Relaxed structures from a DFT study of Na on Hf's site in HfS2 (P-3m1)

They can include metastable forms and reference structures, such as a clean host or a free molecule. Learned potentials proposed many of the starting structures, and made any amorphous part.

A periodic cell (Hf17NaS36, net moment 1 μB), relaxed in HSE06:
54
Lattice="10.8913 0 0 5.4457 9.4321 0 0 0 11.7602" pbc="T T T"
Hf 9.079 3.132 0.085
Hf 5.457 3.189 0.101
Hf 10.904 6.225 0.058
Hf 7.28 6.241 0.178
Hf 14.467 6.249 0.24
Hf 8.861 9.288 0.198
Hf 12.777 9.29 0.467
S 10.854 1.769 0.95
S 3.65 2.045 1.444
S 7.093 8.347 1.418
S 12.651 5.048 1.482
S 9.124 5.155 1.541
S 10.792 8.326 1.547
S 7.264 2.131 1.589
S 5.481 5.173 1.599
S 14.613 8.28 1.576
S 1.838 1.085 4.425
S 5.451 1.073 4.442
S 9.073 1.079 4.413
S 7.266 4.244 4.448
S 3.637 4.242 4.457
S 10.91 4.228 4.459
S 5.45 7.332 4.453
S 9.08 7.358 4.475
S 12.719 7.352 4.47
Hf 10.9 0.024 5.782
Hf 9.077 3.179 5.843
Hf 3.648 0.032 5.881
Hf 7.263 0.028 5.863
Hf 1.841 3.179 5.877
Hf 5.453 3.177 5.862
Hf 7.266 6.314 5.913
Hf 10.9 6.32 5.914
Hf 14.525 6.317 5.917
S 3.65 2.133 7.29
S 7.275 2.134 7.265
S 10.891 2.107 7.291
S 5.451 5.262 7.337
S 9.084 5.25 7.323
S 12.716 5.256 7.339
S 7.245 8.438 7.308
S 10.905 8.428 7.328
S 14.547 8.442 7.314
Na 10.876 0.294 9.558
S 2.47 1.161 10.138
S 6.106 1.164 10.235
S 8.193 1.185 10.256
S 10.853 4.191 10.317
S 3.727 4.262 10.401
S 7.256 4.261 10.413
S 9.077 7.297 10.44
S 5.421 7.159 10.475
S 12.737 7.34 10.536
Hf 1.792 3.009 11.665

A periodic cell (Hf17NaS36, charge -1), relaxed in HSE06:
54
Lattice="10.8913 0 0 5.4457 9.4321 0 0 0 11.7602" pbc="T T T"
Hf 7.194 6.348 0.029
Hf 5.46 3.222 0.075
Hf 9.067 3.166 0.115
Hf 10.915 6.205 0.091
Hf 3.662 6.333 0.051
Hf 8.91 9.291 0.246
Hf 12.772 9.29 0.479
S 10.834 1.752 0.948
S 12.719 5.083 1.431
S 3.684 2.063 1.464
S 5.472 5.232 1.525
S 9.08 5.19 1.508
S 7.233 8.318 1.518
S 7.247 2.139 1.59
S 10.825 8.298 1.588
S 14.554 8.255 1.596
S 1.823 1.081 4.447
S 9.084 1.076 4.441
S 7.271 4.237 4.449
S 5.442 1.063 4.451
S 3.617 4.23 4.455
S 10.909 4.215 4.468
S 5.45 7.336 4.472
S 9.076 7.349 4.487
S 12.709 7.337 4.486
Hf 0.012 0.016 5.833
Hf 3.632 0.023 5.889
Hf 7.263 0.02 5.868
Hf 1.832 3.168 5.895
Hf 5.446 3.181 5.852
Hf 9.078 3.18 5.862
Hf 7.262 6.304 5.922
Hf 10.886 6.306 5.922
Hf 14.529 6.303 5.921
S 3.652 2.127 7.296
S 7.262 2.132 7.264
S 10.883 2.098 7.324
S 5.45 5.244 7.328
S 9.075 5.245 7.341
S 12.71 5.251 7.343
S 7.25 8.417 7.324
S 10.897 8.419 7.324
S 14.537 8.425 7.319
Na 10.848 0.295 9.92
S 2.458 1.126 10.182
S 6.079 1.167 10.242
S 8.172 1.186 10.262
S 10.86 4.178 10.337
S 5.426 7.113 10.3
S 3.683 4.186 10.389
S 7.277 4.237 10.409
S 9.124 7.335 10.436
S 12.688 7.37 10.501
Hf 1.809 3.006 11.706

A periodic cell (Hf17NaS36, charge -2, net moment 1 μB), relaxed in HSE06:
54
Lattice="10.8913 0 0 5.4457 9.4321 0 0 0 11.7602" pbc="T T T"
Na 0.005 0 0
Hf 3.582 0.006 0.012
Hf 1.798 3.1 0.018
Hf 9.121 3.079 0.008
Hf 10.877 6.276 0.019
S 5.44 5.238 1.448
S 9.075 5.24 1.41
S 12.704 5.245 1.427
S 10.894 8.374 1.422
S 3.659 2.111 1.455
S 7.257 2.089 1.45
S 10.907 2.261 1.487
S 7.413 8.307 1.484
S 14.363 8.286 1.482
S 1.811 1.048 4.448
S 9.081 1.047 4.446
S 5.445 7.342 4.447
S 5.449 1.044 4.454
S 3.626 4.197 4.45
S 7.27 4.195 4.45
S 10.892 4.194 4.455
S 9.079 7.334 4.458
S 12.706 7.335 4.456
Hf 0 0.001 5.88
Hf 3.624 0.002 5.88
Hf 7.271 -0.001 5.88
Hf 1.813 3.141 5.88
Hf 5.447 3.147 5.876
Hf 9.081 3.138 5.88
Hf 3.635 6.293 5.88
Hf 7.257 6.292 5.88
Hf 10.895 6.286 5.885
S 3.634 2.099 7.304
S 7.26 2.098 7.304
S 10.894 2.092 7.314
S 5.445 5.238 7.306
S 9.071 5.237 7.308
S 12.715 5.236 7.311
S 7.257 8.386 7.312
S 10.893 8.39 7.307
S 14.527 8.384 7.314
S 1.983 1.146 10.278
S 5.453 1.057 10.338
S 8.934 1.127 10.277
S 3.64 4.189 10.332
S 10.908 4.195 10.311
S 5.441 7.171 10.274
S 9.089 7.345 10.308
S 12.685 7.32 10.306
S 7.27 4.192 10.352
Hf 5.466 3.156 11.74
Hf 3.658 6.333 11.742
Hf 12.765 9.426 11.748
Hf 7.228 6.355 11.752

A periodic cell (Hf17NaS36, charge -3), relaxed in HSE06:
54
Lattice="10.8913 0 0 5.4457 9.4321 0 0 0 11.7602" pbc="T T T"
Na 0.005 0.001 0
Hf 7.347 0.003 0.002
Hf 9.119 3.073 -0.001
Hf 3.676 6.361 0.005
Hf 7.226 6.358 0
Hf 10.899 6.289 0.06
S 3.651 2.107 1.442
S 7.252 2.106 1.449
S 5.451 5.218 1.444
S 9.072 5.234 1.411
S 12.722 5.23 1.413
S 10.894 8.399 1.413
S 10.895 2.263 1.488
S 7.409 8.305 1.487
S 14.391 8.311 1.492
S 5.448 1.049 4.449
S 9.077 1.049 4.45
S 7.264 4.192 4.449
S 5.448 7.339 4.449
S 1.816 1.047 4.45
S 3.63 4.193 4.45
S 10.892 4.192 4.456
S 9.077 7.337 4.455
S 12.708 7.337 4.454
Hf 0 0.001 5.88
Hf 3.632 0.003 5.88
Hf 7.263 0.002 5.88
Hf 1.816 3.141 5.882
Hf 5.447 3.144 5.882
Hf 9.075 3.142 5.882
Hf 3.635 6.289 5.878
Hf 7.26 6.287 5.878
Hf 10.893 6.29 5.878
S 3.634 2.097 7.308
S 7.259 2.096 7.308
S 10.892 2.095 7.311
S 5.446 5.237 7.307
S 9.074 5.239 7.309
S 12.71 5.239 7.308
S 7.262 8.384 7.307
S 10.892 8.386 7.31
S 14.522 8.384 7.309
S 5.452 1.032 10.342
S 1.953 1.124 10.268
S 8.939 1.128 10.271
S 7.274 4.198 10.347
S 10.893 4.209 10.315
S 5.449 7.17 10.272
S 9.097 7.328 10.316
S 12.695 7.331 10.32
S 3.628 4.2 10.35
Hf 5.454 3.137 11.7
Hf 3.554 0.003 11.757
Hf 1.779 3.072 11.756

A periodic cell (Hf17NaS36, charge -2, net moment 1 μB), relaxed in HSE06:
54
Lattice="10.8913 0 0 5.4457 9.4321 0 0 0 11.7602" pbc="T T T"
Hf 3.564 0.015 0.005
Hf 1.798 3.08 0.003
Hf 9.125 3.09 0.018
Hf 7.242 6.349 0.013
Hf 10.887 6.277 0.009
Na 0.03 0.015 0.059
S 3.663 2.116 1.444
S 7.251 2.077 1.423
S 5.426 5.239 1.424
S 9.087 5.244 1.417
S 12.731 5.275 1.413
S 10.934 8.38 1.408
S 10.909 2.297 1.51
S 14.296 8.247 1.483
S 7.442 8.293 1.512
S 5.45 1.045 4.45
S 9.076 1.049 4.449
S 3.628 4.198 4.445
S 7.264 4.194 4.447
S 5.444 7.334 4.448
S 1.812 1.049 4.452
S 10.893 4.198 4.455
S 9.082 7.332 4.458
S 12.704 7.332 4.457
Hf 3.63 -0.001 5.878
Hf 5.443 3.146 5.874
Hf 9.081 3.146 5.879
Hf 12.707 3.147 5.878
Hf 3.632 6.289 5.882
Hf 7.262 6.291 5.879
Hf 10.893 6.285 5.891
Hf 5.444 9.429 5.88
Hf 12.711 9.429 5.882
S 3.631 2.096 7.303
S 7.26 2.098 7.304
S 10.893 2.093 7.307
S 5.446 5.239 7.306
S 9.071 5.238 7.315
S 12.712 5.238 7.315
S 7.26 8.385 7.309
S 10.892 8.386 7.312
S 14.524 8.382 7.313
S 1.951 1.126 10.297
S 5.43 1.061 10.312
S 8.987 1.108 10.298
S 3.635 4.168 10.308
S 7.282 4.201 10.348
S 10.905 4.193 10.31
S 5.455 7.224 10.297
S 9.088 7.344 10.315
S 12.68 7.318 10.265
Hf 7.288 0.027 11.654
Hf 5.467 3.155 11.724
Hf 3.671 6.29 11.651

A periodic cell (Hf17NaS36, charge +1), relaxed in DD-RSH-CAM with forces of up to 0.12 eV/Å left:
54
Lattice="10.8913 0 0 5.4457 9.4321 0 0 0 11.7602" pbc="T T T"
Hf 3.762 6.32 0.042
Hf 8.902 3.073 0.098
Hf 5.518 3.225 0.247
Hf 10.967 6.179 0.199
Hf 7.288 6.367 0.216
Hf 9.04 9.285 0.263
Hf 12.835 9.376 0.279
S 10.036 0.615 0.387
S 3.674 2.081 1.527
S 12.835 5.09 1.465
S 9.128 5.045 1.562
S 5.456 5.288 1.631
S 7.394 8.345 1.634
S 10.983 8.287 1.593
S 14.717 8.555 1.649
S 7.2 2.08 1.672
S 1.849 1.142 4.444
S 5.431 1.11 4.439
S 9.088 1.131 4.408
S 7.271 4.293 4.447
S 3.617 4.28 4.465
S 10.925 4.264 4.467
S 5.452 7.362 4.47
S 9.091 7.394 4.505
S 12.733 7.38 4.47
Hf 7.26 0.072 5.837
Hf 10.913 0.067 5.777
Hf 9.083 3.231 5.849
Hf 3.649 0.071 5.909
Hf 5.445 3.224 5.852
Hf 12.731 3.223 5.918
Hf 7.273 6.347 5.935
Hf 14.53 6.345 5.942
Hf 10.907 6.351 5.928
S 7.266 2.179 7.237
S 10.881 2.139 7.312
S 3.654 2.173 7.327
S 5.455 5.287 7.346
S 9.094 5.284 7.348
S 7.244 8.475 7.322
S 10.926 8.469 7.329
S 14.54 8.491 7.309
S 12.718 5.301 7.375
Na 10.78 0.147 9.364
S 7.78 1.261 10.068
S 2.274 1.056 10.33
S 5.707 1.243 10.257
S 3.815 4.234 10.344
S 5.542 7.123 10.424
S 7.263 4.257 10.506
S 9.186 7.261 10.514
S 12.749 7.318 10.517
S 10.878 3.867 10.568
Hf 2.137 3.106 11.602

A periodic cell (Hf17NaS36, net moment 1 μB), relaxed in DD-RSH-CAM:
54
Lattice="10.8913 0 0 5.4457 9.4321 0 0 0 11.7602" pbc="T T T"
Hf 9.079 3.131 0.084
Hf 5.456 3.186 0.096
Hf 10.903 6.228 0.06
Hf 7.274 6.242 0.175
Hf 14.469 6.251 0.237
Hf 8.861 9.288 0.209
Hf 12.78 9.293 0.475
S 10.853 1.752 0.934
S 3.648 2.05 1.448
S 7.095 8.344 1.429
S 12.651 5.048 1.483
S 9.123 5.154 1.542
S 7.264 2.134 1.594
S 5.478 5.171 1.598
S 10.793 8.327 1.555
S 14.617 8.278 1.584
S 1.839 1.086 4.423
S 5.45 1.073 4.438
S 9.072 1.079 4.409
S 7.266 4.244 4.444
S 5.45 7.33 4.45
S 3.636 4.243 4.454
S 10.91 4.229 4.455
S 9.08 7.357 4.473
S 12.719 7.352 4.468
Hf 10.9 0.024 5.779
Hf 9.076 3.179 5.842
Hf 3.648 0.032 5.881
Hf 7.262 0.029 5.863
Hf 1.84 3.179 5.877
Hf 5.453 3.177 5.862
Hf 7.266 6.314 5.914
Hf 10.899 6.32 5.914
Hf 14.525 6.317 5.918
S 3.649 2.133 7.294
S 7.275 2.134 7.269
S 10.89 2.106 7.294
S 9.085 5.249 7.326
S 5.451 5.262 7.34
S 12.715 5.256 7.342
S 7.245 8.438 7.31
S 10.905 8.428 7.33
S 14.547 8.444 7.316
Na 10.882 0.295 9.554
S 2.478 1.161 10.135
S 6.109 1.162 10.232
S 8.191 1.183 10.257
S 10.852 4.193 10.316
S 3.725 4.258 10.396
S 7.257 4.261 10.41
S 9.075 7.302 10.442
S 5.419 7.165 10.466
S 12.737 7.345 10.537
Hf 1.791 3.01 11.664

A periodic cell (Hf17NaS36, charge -1), relaxed in DD-RSH-CAM:
54
Lattice="10.8913 0 0 5.4457 9.4321 0 0 0 11.7602" pbc="T T T"
Hf 7.193 6.346 0.027
Hf 5.457 3.221 0.072
Hf 9.067 3.165 0.115
Hf 10.915 6.206 0.092
Hf 3.662 6.333 0.05
Hf 8.91 9.293 0.25
Hf 12.773 9.293 0.485
S 10.834 1.741 0.942
S 12.72 5.083 1.433
S 3.68 2.067 1.468
S 5.471 5.231 1.526
S 9.079 5.191 1.511
S 7.231 8.316 1.522
S 7.245 2.143 1.594
S 10.824 8.298 1.594
S 14.558 8.254 1.601
S 1.824 1.081 4.445
S 5.442 1.062 4.446
S 9.083 1.075 4.436
S 7.271 4.238 4.446
S 3.617 4.231 4.452
S 10.908 4.216 4.466
S 5.449 7.335 4.468
S 9.076 7.349 4.485
S 12.71 7.338 4.482
Hf 0.011 0.015 5.832
Hf 3.633 0.023 5.889
Hf 7.263 0.021 5.868
Hf 1.833 3.168 5.896
Hf 5.446 3.179 5.852
Hf 9.077 3.178 5.862
Hf 7.261 6.305 5.923
Hf 10.887 6.307 5.922
Hf 14.528 6.304 5.922
S 3.651 2.126 7.3
S 7.262 2.132 7.269
S 10.884 2.097 7.327
S 5.45 5.243 7.332
S 9.076 5.244 7.343
S 12.711 5.25 7.347
S 7.25 8.419 7.327
S 10.899 8.42 7.328
S 14.536 8.426 7.323
Na 10.851 0.292 9.919
S 2.461 1.126 10.178
S 6.083 1.166 10.238
S 8.172 1.185 10.262
S 10.859 4.178 10.334
S 5.426 7.114 10.293
S 3.682 4.187 10.384
S 7.277 4.235 10.404
S 9.124 7.338 10.435
S 12.688 7.375 10.501
Hf 1.807 3.007 11.704

A periodic cell (Hf17NaS36, charge -2, net moment 1 μB), relaxed in DD-RSH-CAM:
54
Lattice="10.8913 0 0 5.4457 9.4321 0 0 0 11.7602" pbc="T T T"
Na 0.005 0 0
Hf 3.583 0.007 0.012
Hf 1.798 3.1 0.019
Hf 9.12 3.079 0.01
Hf 10.877 6.278 0.021
S 5.44 5.237 1.448
S 9.075 5.241 1.414
S 12.704 5.245 1.431
S 10.893 8.376 1.427
S 3.66 2.111 1.457
S 7.257 2.088 1.453
S 10.907 2.257 1.489
S 7.409 8.309 1.485
S 14.365 8.287 1.484
S 1.813 1.048 4.445
S 5.449 1.044 4.449
S 9.08 1.047 4.444
S 3.627 4.196 4.447
S 7.268 4.194 4.447
S 5.446 7.34 4.445
S 10.893 4.194 4.452
S 9.079 7.335 4.453
S 12.706 7.335 4.452
Hf 0 0.001 5.88
Hf 3.626 0.002 5.88
Hf 7.269 -0.001 5.88
Hf 1.814 3.141 5.88
Hf 5.446 3.146 5.876
Hf 9.08 3.139 5.88
Hf 3.634 6.292 5.88
Hf 7.258 6.292 5.88
Hf 10.894 6.287 5.884
S 3.634 2.099 7.308
S 7.26 2.097 7.308
S 10.894 2.093 7.316
S 5.446 5.238 7.309
S 9.072 5.237 7.312
S 12.713 5.237 7.314
S 7.259 8.386 7.314
S 10.892 8.389 7.311
S 14.526 8.384 7.316
S 1.98 1.144 10.276
S 5.453 1.056 10.333
S 8.937 1.124 10.275
S 3.641 4.188 10.328
S 7.27 4.191 10.348
S 10.908 4.196 10.311
S 5.44 7.176 10.271
S 9.089 7.346 10.306
S 12.685 7.321 10.303
Hf 5.467 3.155 11.739
Hf 3.657 6.332 11.741
Hf 12.763 9.426 11.748
Hf 7.228 6.354 11.751

A periodic cell (Hf17NaS36, charge -3), relaxed in DD-RSH-CAM:
54
Lattice="10.8913 0 0 5.4457 9.4321 0 0 0 11.7602" pbc="T T T"
Na 0.005 0.001 0
Hf 7.346 0.002 0.002
Hf 9.119 3.074 -0.001
Hf 3.676 6.36 0.005
Hf 7.227 6.358 0
Hf 10.899 6.29 0.063
S 3.651 2.107 1.443
S 7.251 2.107 1.45
S 5.451 5.219 1.446
S 9.072 5.234 1.416
S 12.722 5.23 1.418
S 10.894 8.399 1.417
S 10.896 2.26 1.489
S 7.406 8.306 1.488
S 14.394 8.312 1.493
S 1.815 1.048 4.447
S 5.447 1.049 4.446
S 9.077 1.048 4.447
S 3.63 4.193 4.447
S 7.263 4.192 4.447
S 5.447 7.339 4.445
S 12.708 7.338 4.45
S 10.892 4.191 4.452
S 9.076 7.338 4.45
Hf 0 0.001 5.88
Hf 3.631 0.003 5.88
Hf 7.263 0.002 5.88
Hf 1.817 3.141 5.882
Hf 5.446 3.144 5.883
Hf 9.076 3.142 5.882
Hf 3.634 6.289 5.878
Hf 7.26 6.288 5.878
Hf 10.893 6.289 5.877
S 3.633 2.097 7.313
S 7.26 2.096 7.312
S 10.892 2.095 7.314
S 5.446 5.239 7.311
S 9.075 5.239 7.312
S 12.71 5.239 7.312
S 7.262 8.384 7.311
S 10.892 8.386 7.313
S 14.522 8.384 7.312
S 5.452 1.032 10.339
S 1.951 1.123 10.266
S 8.941 1.127 10.269
S 3.627 4.201 10.345
S 7.274 4.198 10.343
S 10.894 4.21 10.313
S 5.449 7.172 10.271
S 9.097 7.327 10.315
S 12.695 7.33 10.318
Hf 5.452 3.138 11.698
Hf 3.555 0.003 11.757
Hf 1.78 3.072 11.756

A periodic cell (Hf17NaS36, charge -2, net moment 1 μB), relaxed in DD-RSH-CAM with forces of up to 0.13 eV/Å left:
54
Lattice="10.8913 0 0 5.4457 9.4321 0 0 0 11.7602" pbc="T T T"
Na 0.033 0.016 0.047
Hf 3.566 0.005 0.002
Hf 1.797 3.079 0.001
Hf 9.127 3.087 0.021
Hf 10.887 6.289 0.015
Hf 7.245 6.356 0.012
S 3.661 2.107 1.442
S 7.251 2.082 1.429
S 5.436 5.235 1.425
S 9.086 5.245 1.416
S 12.729 5.274 1.414
S 10.931 8.386 1.422
S 10.911 2.29 1.513
S 7.436 8.299 1.516
S 14.305 8.255 1.476
S 1.816 1.044 4.442
S 5.445 1.045 4.442
S 9.076 1.048 4.446
S 3.627 4.189 4.446
S 7.265 4.195 4.441
S 5.448 7.338 4.448
S 10.888 4.196 4.457
S 9.079 7.334 4.454
S 12.706 7.339 4.457
Hf 0.003 0.004 5.879
Hf 3.63 -0.001 5.877
Hf 7.26 0.006 5.883
Hf 1.811 3.136 5.877
Hf 5.449 3.143 5.875
Hf 9.073 3.143 5.881
Hf 3.635 6.285 5.882
Hf 7.265 6.288 5.88
Hf 10.89 6.29 5.893
S 3.634 2.095 7.305
S 7.26 2.099 7.316
S 10.885 2.095 7.314
S 5.451 5.237 7.31
S 9.072 5.235 7.321
S 12.71 5.231 7.313
S 7.26 8.385 7.311
S 10.89 8.392 7.317
S 14.523 8.386 7.308
S 1.954 1.123 10.294
S 5.425 1.058 10.307
S 8.982 1.106 10.297
S 3.634 4.165 10.303
S 10.903 4.203 10.314
S 5.457 7.223 10.292
S 9.089 7.339 10.305
S 12.687 7.324 10.27
S 7.285 4.204 10.35
Hf 7.28 0.032 11.659
Hf 5.465 3.151 11.72
Hf 3.677 6.285 11.652
